DFT results

## Ca₂Pd₄SiGeP₂ [Amm2]
SevenNet-0 (machine-learned potential) results
lowest optical phonon at the zone centre (negative if imaginary): 53.28 cm⁻¹

## PbGe₃O₈ [P2/m], in the SnGe₃O₈ lattice
r²SCAN+rVV10 results
calculated smallest direct gap: 1.457 eV

## Al₃P₂Bi [P4̄m2]
GGA-PBEsol results
bulk modulus: 68 GPa

## HfZrIn [I4mm]
r²SCAN results
density: 9.549 g/cm³
mean distance to the nearest neighbour: 3.092 Å
lattice constant a: 3.092 Å
lattice constant c: 13.98 Å
mean distance from the Hf site to its 12 nearest neighbours: 3.149 Å

## InGaAlSb₃ [Pmm2]
GGA-PBEsol results
transverse speed of sound in a polycrystal: 2.250 km/s
elastic Debye temperature: 238.3 K

## Ga₆N₂P₃As [P3m1], +3% (0001) biaxial strain, out-of-plane dimension fixed
r²SCAN results
density of states within about 0.4 eV of the Fermi level: 0.049 states/eV per atom
energy relative to the unstrained cell: 21.59 meV/atom
mean in-plane stress, positive in tension: 6.139 GPa

## B3 AlP, +1.2% strain applied along the [111] axis
r²SCAN results
calculated band gap: 1.89 eV
experimental value: unstrained AlP (zincblende, F-43m): band gap = 2.45 eV (298 K, indirect)

## α-N [Pa3̄]
r²SCAN+D3(BJ) results
remark: without LO-TO splitting
highest zone-center phonon: 2417 cm⁻¹
experimental value: highest zone-centre phonon = 2328 cm⁻¹ (Raman)

## CsKH₂S₂ [Pm], +1% (100) biaxial strain
optB88-vdW results
calculated smallest direct gap: 2.854 eV

## Ca₂AsF [Pmmn]
GGA-PBEsol results
bulk modulus: 55 GPa

## CdSnF6 [Fm-3m], at 16 GPa
WC results
calculated smallest direct gap: 3.951 eV

## CaIrPtO₆ [P312]
optB88-vdW results
volume: 13.1 Å³ per atom